Q: What does PBE+D3(BJ) give for VW2NbS8 in Pmm2 (-1.5% biaxial strain in the (010) plane)?
A: The volume is 17 Å³ per atom.

Task: estimate the PBE result for WMo in Cmmm (-2% biaxial strain in the (100) plane).
Answer: density of states within about 0.2 eV of the Fermi level 0.530 states/eV per atom, energy relative to the unstrained cell 23.04 meV/atom and mean in-plane stress, positive in tension -11.67 GPa

Q: What does SevenNet-0+D3(BJ) (machine-learned potential) give for BeCdZnTe$_{3}$ in P3m1?
A: The shear modulus (Hill average) is 12.02 GPa, the Young's modulus (Hill average) is 33.20 GPa, the elastic constant C11 is 63.77 GPa, the elastic constant C12 is 37.53 GPa, the elastic constant C13 is 34.54 GPa and the elastic constant C33 is 81.21 GPa.

Q: What does LDA give for Cr$_{2}$PI in P3m1 (remark: doubtful: it includes the strain energy of another functional's geometry)?
A: The formation energy is 0.1 eV per atom.

Q: What does PBE+D3(BJ)-ATM give for rutile GeO$_{2}$ (+1% biaxial strain in the (001) plane)?
A: The mean electron effective mass is 0.22 electron masses.

Q: What does PBE0@PBE give for ordered Ga$_{0.5}$Al$_{1.5}$O$_{3}$ in R3 (-3% uniaxial strain along [0001])?
A: The calculated band gap is 7.0 eV.
In experiments on Ga0.5Al1.5O3 (alloy, R-3c), the band gap is 7.88 eV (film, XPS energy-loss onset).

Q: What does LDA give for half-Heusler YPtBi (-3% biaxial strain in the (111) plane)?
A: The lowest optical phonon at the zone centre (negative if imaginary) is 126.3 cm⁻¹.

Q: What does PBE give for InNbO$_{2}$S$_{2}$ in P2$_{1}$ (remark: doubtful: it includes the strain energy of another functional's geometry)?
A: The formation energy is -1.5 eV per atom.

Task: estimate the PBEsol result for SrPbRu$_{2}$O$_{6}$ in I$\bar{4}$2m (+0.5% biaxial strain in the (110) plane).
Answer: volume 12 Å³ per atom

Task: estimate the r2SCAN result for ScMn$_{6}$Sn$_{6}$ in P6/mmm (no spin) (remark: doubtful: it includes the strain energy of another functional's geometry).
Answer: energy relative to the ferromagnetic start 979.1 meV per Mn atom

Q: What does PBE give for Li3NbTe3S in R3m?
A: The hole mass (harmonic mean over directions) is 1.039 m_e.

Task: estimate the r2SCAN result for ThTe$_{2}$ in Pnma.
Answer: density 8.421 g/cm³, mean distance to the nearest neighbour 3.214 Å, lattice constant a 8.270 Å, lattice constant b 4.685 Å, lattice constant c 9.919 Å and mean distance from the Te site to its first shell of neighbours 3.661 Å

Task: estimate the PET-OMAD-S (machine-learned potential) result for Ag6AsPS6 in R3 (+2.4% uniaxial strain along [0001]).
Answer: volume 20 Å³ per atom

Q: What does r2SCAN give for CuScF4 in R-3m?
A: The mean electron effective mass is 0.60 electron masses.

Q: What does PBEsol give for La$_{2}$S$_{2}$Se in P$\bar{3}$m1?
A: The calculated band gap is 1.7 eV.

Q: What does PBEsol give for CoVAs2 in Pmn21?
A: The volume is 14 Å³ per atom.

Task: estimate the PBEsol result for ordered Al$_{0.5}$Ga$_{0.5}$As in P1.
Answer: volume 23 Å³ per atom

Q: What does PBEsol give for BaPbTi$_{2}$O$_{6}$ in Amm2?
A: The volume is 13 Å³ per atom.

Task: estimate the PBE result for NiWO4 in P2/c (+1.5% biaxial strain in the (001) plane).
Answer: mean electron effective mass 1.04 electron masses

Q: What does LDA give for ScAg$_{2}$ in I4/mmm?
A: The density of states within about 0.2 eV of the Fermi level is 0.433 states/eV per atom.

Q: What does PBE give for Mn$_{2}$MgF$_{6}$ in P$\bar{3}$m1 (remark: not the ground state)?
A: The volume is 11 Å³ per atom.

Q: What does LDA give for wurtzite Si$_{0.5}$Ge$_{0.5}$?
A: The volume is 21 Å³ per atom.

Task: estimate the PW91 result for Nb$_{2}$CN in I4/mmm.
Answer: density of states within about 0.4 eV of the Fermi level 0.458 states/eV per atom

Q: What does PBE give for Li$_{4}$CuFeO$_{4}$ in P2/m?
A: The net magnetic moment is 0.3 μB per atom.

Q: What does AM05 give for Ga$_{2}$AlP$_{2}$As in P3m1 (at 6 GPa)?
A: The calculated smallest direct gap is 1.757 eV.

Q: What does PET-MAD-S 1.6 (machine-learned potential) give for NbTi$_{5}$O$_{12}$ in C2/m (-1.6% biaxial strain in the (001) plane)?
A: The energy relative to the unstrained cell is 6.928 meV/atom and the mean in-plane stress, positive in tension is -6.631 GPa.

Task: estimate the PBE result for In$_{2}$S$_{3}$ in R$\bar{3}$c.
Answer: shear modulus (Hill average) 22.78 GPa, Young's modulus (Hill average) 61.68 GPa, elastic constant C11 112.6 GPa, elastic constant C12 64.04 GPa and elastic constant C13 45.38 GPa

Task: estimate the PBEsol result for LaCo3B4O12 in R32.
Answer: calculated smallest direct gap 0.710 eV

Q: What does GLLB-SC give for Sr$_{2}$SnS$_{4}$ in Ama2 (-1% uniaxial strain along [100])?
A: The mean electron effective mass is 0.60 electron masses.

Q: What does r²SCAN+SOC give for Th$_{3}$Cd$_{5}$ in Cmcm?
A: The density of states within about 0.4 eV of the Fermi level is 0.861 states/eV per atom.

Task: estimate the PET-MAD-S 1.6 (machine-learned potential) result for ordered Cd$_{0.5}$Hg$_{0.5}$Te in P3m1 (P3m1 order with 12% unlike pairs).
Answer: volume 35 Å³ per atom

Q: What does PBEsol give for ZrTi$_{3}$NbN$_{5}$ in I4mm?
A: The volume is 10 Å³ per atom.